HgC12N6H8Br2 (P-1): theory against experiment

Volume. In the lab it is 12.92 Å³/atom (298 K, diffraction). Calculations give 12.16 Å³/atom with r2SCAN+rVV10.